Computed values

PBEsol predicts that Pd6AlSb (space group P4/mmm, tetragonal) (remark: doubtful: it relaxed to a cell whose proportions differ from the given one's by over 8%) has a volume of 15.0 Å³/atom.
r²SCAN predicts that LaCuPb (space group P63mc, hexagonal) (-0.75% biaxial strain in the (10-10) plane) has a volume of 25.2 Å³/atom.
PBEsol gives SnZrO3 (space group Amm2) a volume of 14.3 Å³/atom.
rMS-RPBEl predicts that Au3Cu (space group I4/mmm) has a volume of 15.9 Å³/atom. Experimentally, Au3Cu (Pm-3m) has a volume of 15.58 Å³/atom (diffraction).
rVV10 predicts that C8H10ClN3O (space group P-1, triclinic) has a volume of 9.9 Å³/atom. In experiments on it, the volume is 10.06 Å³/atom (150 K, diffraction).
optB88-vdW predicts that PtSeTe (space group P3m1, trigonal) has a volume of 24.2 Å³/atom.
r²SCAN gives LaCoGe (space group P4/nmm) (spins alternating (100) planes) (remark: doubtful) a volume of 21.1 Å³/atom. Experiment gives LaCoGe (P4/nmm) a volume of 20.60 Å³/atom (diffraction).
HSE06 predicts that Sn6PdSe2 (space group P-62m) has a volume of 25.2 Å³/atom.
PBEsol predicts that AgH2PO4 (space group Fdd2) has a volume of 10.2 Å³/atom.
GAM predicts that TiIr2Ni (space group I-4m2, tetragonal) has a volume of 13.7 Å³/atom.
PET-OMat-S (machine-learned potential) gives YCr3Ni2 (space group P6/mmm) a volume of 14.4 Å³/atom.
r²SCAN gives ordered Sr0.25Ca0.75HfSb2 (space group R-3m, rhombohedral) (at 4 GPa) a volume of 26.9 Å³/atom.
OFR2 predicts that K2AlF6 (space group P-3m1) (at 20 GPa) has a volume of 10.4 Å³/atom.
MACE-MPA-0 (machine-learned potential) gives Nb2RuPt3Si4 (space group P-4m2, tetragonal) (at 15 GPa) a volume of 14.6 Å³/atom.
r²SCAN gives chalcopyrite MgSiP2 (space group I-42d) (-3% uniaxial strain along [110]) a volume of 20.6 Å³/atom. Experimentally, unstrained MgSiP2 (I-42d) has a volume of 20.65 Å³/atom (diffraction).
r²SCAN gives BaAg2GeSe2Te2 (space group Fmm2, orthorhombic) a volume of 29.8 Å³/atom.
MACE-MPA-0 (machine-learned potential) predicts that B1 LaN has a volume of 18.6 Å³/atom. In the lab, it shows a volume of 18.62 Å³/atom (diffraction).
r²SCAN gives Nb2Ta5 (space group I4/mmm, tetragonal) a volume of 18.1 Å³/atom.
SevenNet-l3i5 (machine-learned potential) gives MnCo7 (space group P4/mmm, tetragonal) a volume of 10.4 Å³/atom.
r2SCAN+D3(BJ) predicts that LaYAsSb (space group R3m) has a volume of 29.3 Å³/atom.
rVV10 predicts that C6H2Cl2O4 (space group P21/c, monoclinic) (-2% biaxial strain in the (001) plane) has a volume of 12.0 Å³/atom. Measurements on unstrained C6H2Cl2O4 (P21/c) find a volume of 12.31 Å³/atom (100 K, diffraction).
r²SCAN predicts that ScSiO (space group R-3m, rhombohedral) has a volume of 14.7 Å³/atom.
PBEsol predicts that La2CoAg (space group P4/mmm, tetragonal) has a volume of 23.0 Å³/atom.
LDA+U gives Ca2UP2O10 (space group C2/m) a volume of 12.2 Å³/atom.